When lanthanum copper oxyselenide (LaCuOSe) (space group P4/nmm) (at the r2SCAN geometry) is calculated with G0W0 and the Wannier-Mott model, for the lowest exciton, which may be dark or indirect (remark: with the binding by the Wannier–Mott model), the computed Eg^opt is 2.72 eV. Measurements on LaCuOSe (P4/nmm) find a band gap of 2.8 eV (direct). When cobalt diphosphide (CoP2) (space group P21/c) (at the r2SCAN geometry) is calculated with G0W0 and the Wannier-Mott model, for the lowest exciton, which may be dark or indirect (remark: with the binding by the Wannier–Mott model), the computed Eg^opt is 0.79 eV. In the lab, CoP2 (P21/c) shows a band gap of 0.34 eV (powder, temperature dependence of resistivity). When K2Ce(PO4)2 (space group I41/amd) (on the r2SCAN structure) is calculated with G0W0 and the Bethe-Salpeter equation, for the lowest exciton, which may be dark or indirect, the computed Eg^opt is 2.38 eV. Measurements on K2Ce(PO4)2 (P21/c) find a band gap of 2.46 eV (optical absorption). When KV2O4(IO3)3 (space group Ima2) (at the r2SCAN geometry) is calculated with G0W0 and the Bethe-Salpeter equation, for the lowest exciton, which may be dark or indirect, the computed Eg^opt is 2.50 eV. When CuInTe2 (space group I-42d) (on the r2SCAN+rVV10 structure) is calculated with G0W0 and the Wannier-Mott model, for the lowest exciton, which may be dark or indirect (remark: with the binding by the Wannier–Mott model), the computed Eg^opt is 0.97 eV. In experiments on it, the band gap is 1.0 eV. We ran G0W0 and the Wannier-Mott model, for the lowest exciton, which may be dark or indirect on chalcopyrite copper aluminum sulfide (at the r2SCAN geometry) (remark: with the binding by the Wannier–Mott model) and found that its computed Eg^opt is 3.24 eV. When CuAlS2 (I-42d) is measured, the band gap is 3.5 eV (chalcopyrite). When orthorhombic iron ditelluride (at the r2SCAN geometry) is calculated with G0W0 and the Wannier-Mott model, for the lowest exciton, which may be dark or indirect (remark: estimated for the indirect exciton, with the direct one at 1.10 eV, and with the binding by the Wannier–Mott model), the computed Eg^opt is 0.62 eV. Experiment gives it a band gap of 0.92 eV (thermal gap).